Q: What does HSE06@PBE give for a (11-20) slab of trigonal Al2 P1 Sb1 in P3m1, no. 156 (6.1 Å thin film)?
A: The E_vac − E_CBM is 4.34 eV.

Task: estimate the r2SCAN result for a (110) slab of zinc-blende cadmium sulfide in F-43m, no. 216 (10.3 Å thin film).
Answer: E_vac − E_CBM 4.23 eV
Experimentally, CdS (P63mc) has an electron affinity of 4.8 eV (single crystal, photoemission).

Task: estimate the HSE06@PBE result for a sheet of PbO in P4/nmm (2 layers).
Answer: E_vac − E_CBM 2.07 eV

Task: estimate the PBEsol result for a (001) slab of monoclinic silicon in C2/m, no. 12 (H-capped slab of thickness 4.7 Å).
Answer: E_vac − E_CBM 3.27 eV

Task: estimate the r2SCAN result for a (10-10) slab of trigonal Mg3 S1 Se2 in P-3m1, no. 164 (13.1 Å thin film).
Answer: E_vac − E_CBM 3.40 eV

Task: estimate the PBEsol result for a (010) slab of monoclinic As1 Ga1 In1 P1 in Pm, no. 6 (6.1 Å thin film).
Answer: E_vac − E_CBM 4.63 eV

Q: What does r2SCAN+D3(BJ) give for a (11-20) slab of rhombohedral Al2 C1 Te1 in R3m, no. 160 (11.0 Å thin film)?
A: The E_vac − E_CBM is 3.85 eV.

Q: What does LDA give for a (001) slab of tetragonal Br2 Na4 O1 in I4/mmm, no. 139 (14.5 Å thin film)?
A: The E_vac − E_CBM is 2.34 eV.

Task: estimate the PBEsol result for a (110) slab of B3 beryllium sulfide (10.3 Å thin film).
Answer: E_vac − E_CBM 3.68 eV

Q: What does PBE give for a (11-20) slab of trigonal Al2 In1 Sb3 in P3m1, no. 156 (4.4 Å thin film)?
A: The E_vac − E_CBM is 3.67 eV.

Q: What does HSE06 give for a (10-10) slab of hexagonal Mg1 Se2 Zn1 in P63mc, no. 186 (3.6 Å thin film)?
A: The E_vac − E_CBM is 3.12 eV.

Q: What does PBE give for a (10-10) film of GaAs (about 10 Å thick, with P for the outermost As)?
A: The E_vac − E_CBM is 3.88 eV.

Q: What does PBEsol give for a (110) film of CuZnO2 (about 8 Å thick ({110} on the underlying tetragonal axes), with Ge for the outermost Cu)?
A: The E_vac − E_CBM is 4.82 eV.

Task: estimate the PBEsol result for a (010) slab of monoclinic Al1 B1 N1 P1 in Cm, no. 8 (6.1 Å thin film).
Answer: E_vac − E_CBM 3.77 eV

Q: What does LDA give for a 2D form of rhombohedral antimony telluride in R-3m, no. 166 (1L)?
A: The E_vac − E_CBM is 4.44 eV.

Q: What does LDA give for a (100) slab of tetragonal Cl2 I1 Li3 in I4/mmm, no. 139 (9.7 Å thin film) (remark: doubtful: the cell's symmetry or starting geometry may have kept it from a lower structure)?
A: The E_vac − E_CBM is 2.20 eV.

Task: estimate the PBE+D3 result for a (100) slab of tetragonal Mg2 N4 Si1 Sn1 in I-4, no. 82 (9.4 Å thin film).
Answer: E_vac − E_CBM 4.80 eV

Task: estimate the PBE+D3 result for the (010) surface of CdAs in Pbca (7.8 Å film).
Answer: E_vac − E_CBM 3.75 eV

Q: What does HSE06@PBE give for a 2D form of hexagonal lead iodide in P63mc, no. 186 (layer count 2)?
A: The E_vac − E_CBM is 3.59 eV.

Q: What does PBEsol give for a film with its surfaces parallel to the (110) planes of indium phosphide (≈8 Å thick, P → N substitution at the outermost P sites)?
A: The E_vac − E_CBM is 4.64 eV.

Q: What does PBEsol give for a (001) slab of huebnerite manganese tungstate (5.0 Å thin film)?
A: The E_vac − E_CBM is 4.18 eV.

Q: What does r2SCAN give for a (010) slab of orthorhombic Ge1 N2 Sn1 in Ima2, no. 46 (3.8 Å thin film)?
A: The E_vac − E_CBM is 3.95 eV.

Task: estimate the PBEsol result for a film with its surfaces parallel to the (11-20) planes of Al1 B1 N2 (thickness ≈ 7 Å, indexed as {110} in the underlying cubic cell).
Answer: E_vac − E_CBM 2.89 eV

Task: estimate the PBE+D3(BJ) result for a 2D form of monoclinic Cd1 Cl6 Ti1 in C2, no. 5 (1L).
Answer: E_vac − E_CBM 5.76 eV

Q: What does PBEsol give for a (010) slab of monoclinic Ge5 S2 Te3 in Cm, no. 8 (4.0 Å thin film)?
A: The E_vac − E_CBM is 3.66 eV.

Task: estimate the LDA result for a (010) slab of monoclinic Ag1 Bi1 O2 in C2/m, no. 12 (7.1 Å thin film).
Answer: E_vac − E_CBM 3.52 eV

Q: What does HSE06@PBE give for a 2D form of gallium telluride?
A: The E_vac − E_CBM is 3.65 eV.

Q: What does PBE give for a 2D form of Mo1 Te4 W1 (biaxial strain ε_∥ = +0.8%)?
A: The E_vac − E_CBM is 3.78 eV.

Q: What does LDA give for a (11-20) slab of rhombohedral C1 Ge2 Si1 in R3m, no. 160 (3.5 Å thin film)?
A: The E_vac − E_CBM is 4.36 eV.

Task: estimate the PBE+D3 result for a (11-20) slab of trigonal Se1 Te1 Zn2 in P3m1, no. 156 (8.3 Å thin film).
Answer: E_vac − E_CBM 3.50 eV

Task: estimate the PBEsol result for a (11-20) slab of trigonal Al1 Ga1 P2 in P3m1, no. 156 (11.5 Å thin film).
Answer: E_vac − E_CBM 4.10 eV

Q: What does optB86b-vdW give for a 2D form of monoclinic Mo3 S4 Se1 Te1 in Cm, no. 8 (layer count 3) (remark: doubtful)?
A: The E_vac − E_CBM is 3.97 eV.